First-principles data

MgTi2C (space group R-3m)
functional: r²SCAN
lattice constant a: 3.088 Å
lattice parameter c: 22.30 Å

CdSnO3 (space group Pnma), Au substituting for Cd, 1 in 8
functional: r²SCAN
lattice constant a: 5.600 Å
cell parameter along the b axis: 7.879 Å
lattice parameter c: 5.516 Å
mean dopant–neighbour distance over the 8 closest atoms: 2.615 Å
ΔV_atom/V_atom: 0.406 %

BaPd8P2 (space group C2/m)
functional: r²SCAN
lattice constant a: 11.94 Å
cell parameter along the b axis: 4.072 Å
lattice parameter c: 9.630 Å
ρ_calc: 9.486 g/cc
average nearest-neighbor distance ⟨dNN⟩: 2.417 Å
conventional-cell β: 128.2 deg

MoIr7 (space group Fm-3m), Ni substituting for Ir (next to 10 Ir and 2 Mo), 1 in 28
functional: r²SCAN
lattice constant a: 7.690 Å
mean dopant–neighbour distance over the 12 closest atoms: 2.706 Å
ΔV_atom/V_atom: -0.625 %

chalcopyrite CuBSe2 (space group I-42d), P_Cu, 1 out of 8
functional: r²SCAN
lattice constant a: 5.373 Å
lattice parameter c: 9.592 Å
ΔV_atom/V_atom: 2.299 %

SiSe2 (space group P2_1/c), Nb_Si (site 2 of 2), 1 out of 8
functional: HSE06+D3
lattice constant a: 6.607 Å
cell parameter along the b axis: 16.91 Å
lattice parameter c: 6.344 Å
mean dopant–neighbour distance over the 4 closest atoms: 2.488 Å
ΔV_atom/V_atom: 1.956 %

Y6C2PS3 (space group C2/m)
functional: r²SCAN
lattice constant a: 6.607 Å
cell parameter along the b axis: 11.43 Å
lattice parameter c: 6.756 Å

SrP2 (space group P2_1/c)
functional: r²SCAN
lattice constant a: 6.152 Å
cell parameter along the b axis: 11.95 Å
lattice parameter c: 7.499 Å
lab value: a = 6.12, b = 11.818, c = 7.441 Å (on the paper's own axes)

RuSn2 (space group I4/mcm), Pd_Ru, 1 out of 8
functional: r²SCAN
lattice constant a: 6.410 Å
lattice parameter c: 5.755 Å
mean dopant–neighbour distance over the 10 closest atoms: 2.852 Å
ΔV_atom/V_atom: 0.650 %

RuIr2Cu2Al4 (space group C2), Au substituting for Ru, 1 in 4
functional: r²SCAN
lattice constant a: 5.667 Å
cell parameter along the b axis: 5.681 Å
lattice parameter c: 9.274 Å
mean dopant–neighbour distance over the 8 closest atoms: 2.610 Å
ΔV_atom/V_atom: 0.771 %

ScSbTe (space group I4/mmm)
functional: r²SCAN
lattice constant a: 4.149 Å
lattice parameter c: 17.95 Å

CaY8 (space group I4/mmm)
functional: r²SCAN
lattice constant a: 10.90 Å
lattice parameter c: 5.153 Å